Computed values

AlIn₃Te₄ in Pm3̄m, no. 221 / DFT (PBEsol) / lattice parameter a 6.074 Å / theoretical density 6.533 g/cm^3 / average nearest-neighbour interatomic distance 3.037 Å
PtPd in Pmmn / r2SCAN meta-GGA / lattice parameter a 2.754 Å / unit-cell parameter b 3.931 Å / unit cell dimension c 5.568 Å / theoretical density 16.61 g/cm^3 / average nearest-neighbour interatomic distance 2.754 Å
SnO₂ in Pnma, no. 62 / HSE06 hybrid DFT / lattice parameter a 7.834 Å / unit-cell parameter b 3.318 Å / unit cell dimension c 5.346 Å / theoretical density 7.203 g/cm^3 / average nearest-neighbour interatomic distance 2.084 Å / minimum pair distance r_min around Sn sites 2.071 Å [measured: SnO2 (cassiterite, P42/mnm): density = 6.99 g/cm³ (pure material)]
Ti₂TaMo₃ in Cmmm, no. 65 / r2SCAN meta-GGA / lattice parameter a 4.527 Å / unit-cell parameter b 13.38 Å / unit cell dimension c 3.179 Å / theoretical density 9.735 g/cm^3 / average nearest-neighbour interatomic distance 2.722 Å / distance from tantalum to the closest atom in its first coordination shell 2.756 Å
InGa₃P₃Sb in P3m1, no. 156, under 1 GPa / r2SCAN meta-GGA / lattice parameter a 4.026 Å / unit cell dimension c 13.31 Å / theoretical density 4.786 g/cm^3 / average nearest-neighbour interatomic distance 2.418 Å / distance from indium to the closest atom in its first coordination shell 2.505 Å / maximum distance from In to its first-shell neighbors 2.550 Å
PdNi₂InSb in P3m1, no. 156, under 10 GPa / r2SCAN meta-GGA / lattice parameter a 4.119 Å / unit cell dimension c 5.223 Å / theoretical density 9.963 g/cm^3 / average nearest-neighbour interatomic distance 2.510 Å / distance from antimony to the closest atom in its first coordination shell 2.389 Å / maximum distance from Sb to its first-shell neighbors 2.848 Å
Ba₂SrAs₂ in P3̄m1, no. 164, (0001)-plane biaxial strain: -1.5% / HSE06 hybrid DFT / lattice parameter a 5.371 Å / unit cell dimension c 7.246 Å / theoretical density 4.697 g/cm^3 / average nearest-neighbour interatomic distance 3.242 Å / distance from arsenic to the closest atom in its first coordination shell 3.191 Å / maximum distance from As to its first-shell neighbors 3.746 Å
TiRh₃ in R3̄m, no. 166 / r2SCAN meta-GGA / lattice parameter a 5.403 Å / unit cell dimension c 6.616 Å / theoretical density 10.62 g/cm^3 / average nearest-neighbour interatomic distance 2.701 Å / avg. distance from Ti to its 12 NNs 2.701 Å [measured: TiRh3 (Pm-3m): density = 10.51 g/cm³]
InAlS₃ in R3c, no. 161, ε_[0001] = -3%, uniaxial / r2SCAN meta-GGA / lattice parameter a 6.368 Å / unit cell dimension c 16.41 Å / theoretical density 4.115 g/cm^3 / average nearest-neighbour interatomic distance 2.419 Å / distance from aluminum to the closest atom in its first coordination shell 2.391 Å / maximum distance from Al to its first-shell neighbors 2.483 Å
AlBN₂ in P4̄m2, no. 115 / r2SCAN meta-GGA / lattice parameter a 2.797 Å / unit cell dimension c 8.200 Å / theoretical density 3.406 g/cm^3 / average nearest-neighbour interatomic distance 1.713 Å / distance from aluminum to the closest atom in its first coordination shell 1.829 Å / maximum distance from Al to its first-shell neighbors 1.836 Å
Sn₄S₆SeTe in R3m, no. 160 / r2SCAN meta-GGA / lattice parameter a 7.660 Å / unit cell dimension c 18.03 Å / theoretical density 4.751 g/cm^3 / average nearest-neighbour interatomic distance 2.623 Å
Na₃MoO₃F₃ in R3, no. 146, (0001)-plane biaxial strain: -4.5% / r2SCAN meta-GGA / lattice parameter a 5.339 Å / unit cell dimension c 15.19 Å / theoretical density 3.585 g/cm^3 / average nearest-neighbour interatomic distance 2.000 Å / distance from sodium to the closest atom in its first coordination shell 2.175 Å / maximum distance from Na to its first-shell neighbors 2.374 Å [measured: unstrained Na3MoO3F3 (R3): a = 5.631, c = 14.546 Å (diffraction)]
InGaP2 in Cm / r2SCAN meta-GGA / lattice parameter a 14.95 Å / unit-cell parameter b 3.993 Å / unit cell dimension c 9.557 Å / theoretical density 4.471 g/cm^3 / average nearest-neighbour interatomic distance 2.410 Å / ∠(a, c) of the conventional cell 105.7 deg
C11b Ti₂Pd, (110)-plane biaxial strain: -0.75% / r2SCAN meta-GGA / lattice parameter a 3.103 Å / unit cell dimension c 9.847 Å / theoretical density 7.082 g/cm^3 / average nearest-neighbour interatomic distance 2.712 Å / distance from palladium to the closest atom in its first coordination shell 2.712 Å / maximum distance from Pd to its first-shell neighbors 2.738 Å [measured: unstrained Ti2Pd (C11b, I4/mmm): a = 3.09, c = 10.04 Å]
perovskite BiInO₃ in Pna2₁, no. 33, (010)-plane biaxial strain: +0.5% / HSE06 hybrid DFT / lattice parameter a 5.966 Å / unit-cell parameter b 5.584 Å / unit cell dimension c 8.563 Å / theoretical density 8.657 g/cm^3 / average nearest-neighbour interatomic distance 2.143 Å / distance from bismuth to the closest atom in its first coordination shell 2.145 Å [measured: BiInO3 (Pna21): a = 5.955, b = 5.602, c = 8.386 Å (diffraction, on the paper's own axes)]
GeSiCSn in P4̄m2, no. 115 / r2SCAN meta-GGA / lattice parameter a 3.684 Å / unit cell dimension c 10.75 Å / theoretical density 5.269 g/cm^3 / average nearest-neighbour interatomic distance 2.214 Å